DFT results

Within DFT (PBEsol), neutral In on the As site (In(As)) in orthorhombic As1 In3 P2 in Pmm2, No. 25 (periodic cell with 24 atoms) (remark: doubtful) is found to have a net spin magnetic moment per cell of 0.498 μB and a maximum local spin moment of 0.067 μB. P substituting for Te (site 1 of 2) in Sc6As2Te3Se in P-1 (1 in 9) was studied in r2SCAN+SOC (remark: doubtful: it includes the strain energy of another functional's geometry), where its substitution energy E_sub equals -0.8 eV. Within vdW-DF3-opt1, Ta substituting for Ti in TiPtNiZn in I-4m2 (1 in 8) is found to have a DOS near EF (about ±0.4 eV) of 0.741 states/eV per atom. orthorhombic Cr3 Mn3 Ru1 V1 in Pmmm, No. 47 was studied in r2SCAN meta-GGA (remark: doubtful), where its net magnetic moment μ equals 0.5 μ_B/atom. Within PBEsol+DMFT, orthorhombic B1 Fe1 in Cmcm, No. 63 is found to have a long-time d-shell moment in the paramagnet (maximum over sites) of 0.795 μB, a max. instantaneous d moment of 1.837 μB and a quasiparticle mass enhancement of 2.295. monoclinic Br1 Cl3 Cs4 I4 Sn2 in C2/m, No. 12 was studied in DFT (PBEsol), where its volume equals 42 Å^3/atom. Within r2SCAN meta-GGA, Cs6Tl3Ti3Br16Cl2 in Cm (close pair) (remark: doubtful: the cells may differ in a second way, such as a distortion that only some of them made, so their differences needn't come from the stated change) is found to have a d_min(Cl–Cl) of 3.480 angstrom. Within vdW-DF3-opt1, a neutral vacant Mo site (Va(Mo)) (site 2 of 3) in monoclinic Mo3 Se5 Te3 W1 in Pm, No. 6 (24-atom supercell, referenced to the pure elements) (remark: doubtful: it includes the strain energy of another functional's geometry) is found to have a defect formation enthalpy ΔHf of 3.6 eV. monoclinic Se7 Te1 Ti2 Zr2 in Pm, No. 6 was studied in r2SCAN+rVV10, where its mean nearest-neighbour (NN) distance of zirconium for a coordination number of 6 equals 2.691 angstrom. Within PET-OMAD-S (machine-learned potential), a neutral vacant Mo site (Va(Mo)) (next to 12 Al) in rhombohedral Al9 Mo2 Pt1 in R3, No. 146 (48-atom supercell, referenced to the pure elements) is found to have a defect formation enthalpy ΔHf of 3.3 eV. Within r2SCAN+rVV10, W substituting for Hf in HfFe4Al in F-43m (1 in 4) is found to have a DOS near EF (about ±0.4 eV) of 0.620 states/eV per atom, a DOS spin polarization near EF of -0.41 %, a net spin magnetic moment per cell of 29.7 μB and a maximum local spin moment of 2.240 μB. the (110) tetragonal Ga1 Ni2 Sc3 surface in P4/mmm, No. 123 (9.0 Å thin film) was studied in r2SCAN meta-GGA, where its specific surface energy equals 1.4 J m⁻². triclinic Al1 Cd1 Cl4 in P-1, No. 2 was studied in HSE06+D3, where its calculated band gap equals 3.8 eV. monoclinic Se1 Te1 W1 in C2/m, No. 12 was studied in r2SCAN+rVV10, where its DOS near EF (about ±0.2 eV) equals 0.227 states/eV per atom. A Lu-on-Ir substitution (Lu(Ir)) in trigonal Ge4 Ir1 in P3_121, No. 152 (sublattice concentration 1/6) was studied in TM (remark: doubtful: it includes the strain energy of another functional's geometry), where its substitution energy E_sub equals 2.0 eV. Within r2SCAN meta-GGA, an Ag-on-Ru substitution (Ag(Ru)) (next to 6 Co and 6 Ru) in rhombohedral Co1 Ru1 in R-3m, No. 166 (with 6.25% silver) is found to have a DOS near EF (about ±0.4 eV) of 1.010 states/eV per atom, a DOS spin polarization near EF of -22.39 %, a net spin magnetic moment per cell of 40.15 μB and a maximum local spin moment of 2.063 μB. rhombohedral Bi1 I1 Mg1 Sr1 in R-3m, No. 166 was studied in r2SCAN+D3(BJ), where its mh* (harmonic average over directions) equals 0.354 m_e. fluorite-type PtSn2 in Fm-3m, No. 225 was studied in WC, where its calculated band gap equals 0.0 eV. Within r2SCAN meta-GGA, hexagonal Sb3 Se1 Zr5 in P6_3/mcm, No. 193 is found to have a DOS near EF (about ±0.4 eV) of 0.558 states/eV per atom. Within BEEF-vdW, a film, in (010) orientation, of Au3 In5 Sn1 (~14 Å slab cut parallel to the {110} planes of the cubic parent structure) is found to have a DOS near EF (about ±0.2 eV) of 0.396 states/eV per atom. A neutral vacant P site (Va(P)) (next to 3 Ga and 1 In) in monoclinic Ga3 In2 P2 Sb3 in Cm, No. 8 (periodic cell with 30 atoms) was studied in r2SCAN+D3(BJ)+SOC, where its calculated energy of the lowest unoccupied state relative to the highest occupied state equals 0.000 eV. Br substituting for Se (next to 1 Ta and 2 W) in a sheet of TaWS2Se2 (1 in 12) was studied in DFT (PBEsol) (remark: doubtful), where its workfunction equals 5.7 eV. Within HSEsol, the (100) tetragonal Al1 Ca6 Zn1 surface in I4/mmm, No. 139 (7.9 Å thin film) is found to have a workfunction of 3.0 eV. A Ni-on-Pt substitution (Ni(Pt)) in tetragonal Cu1 Pd1 Pt1 Sn1 in I-4m2, No. 119 (sublattice concentration 1/8) was studied in r2SCAN meta-GGA, where its a equals 4.053 angstrom, its c equals 7.438 angstrom, its mean distance between the dopant and its 12 nearest neighbours equals 2.745 angstrom and its lattice volume change on a per-atom basis equals -0.917 %. Neutral Zr on the Ni site (Zr(Ni)) (site 4 of 4) in tetragonal Fe1 Ni9 Zr2 in P4/mmm, No. 123 (48-atom supercell, referenced to the pure elements) was studied in r2SCAN+rVV10 (remark: doubtful: it includes the strain energy of another functional's geometry), where its defect formation enthalpy ΔHf equals 1.2 eV. monoclinic Bi3 Hf2 Sb3 in Cm, No. 8 was studied in r2SCAN meta-GGA, where its mean nearest-neighbour (NN) distance of bismuth for a coordination number of 3 equals 3.081 angstrom and its mean nearest-neighbour (NN) distance of antimony for a coordination number of 3 equals 3.031 angstrom. Within MS-PBEl, tetragonal Cu4 Ni1 in I4/m, No. 87 (remark: doubtful: it includes the strain energy of another functional's geometry) is found to have a ΔEf of 0.0 eV atom⁻¹. Within HSE06 hybrid DFT, the (11-20) rhombohedral Ca2 Ga2 La1 Zn2 surface in R-3m, No. 166 (4.4 Å thin film) is found to have a calculated band gap of 0.0 eV. Within DFT (PBEsol), a neutral vacant S site (Va(S)) (site 5 of 5) in monoclinic Cd5 S7 Te1 Zn3 in Cm, No. 8 (32-atom supercell, referenced to the pure elements) is found to have a defect formation enthalpy ΔHf of 2.6 eV. Within DFT-LDA, tetragonal Ir1 Si3 U1 in I4mm, No. 107 is found to have a net magnetic moment μ of 0.4 μ_B/atom. When Ir1 Si3 U1 (I4mm) is measured, the saturation moment per atom is 0.132 μB (single crystal, in a saturating field, along c, 2 K, magnetisation). Within HSE06 hybrid DFT, the (11-20) trigonal C2 N1 Ta1 Zr2 surface in P3m1, No. 156 (4.8 Å thin film) is found to have a calculated band gap of 0.0 eV. orthorhombic K2 Pd1 Se2 in Cmc2_1, No. 36 was studied in HSE06 hybrid DFT, where its volume equals 28 Å^3/atom.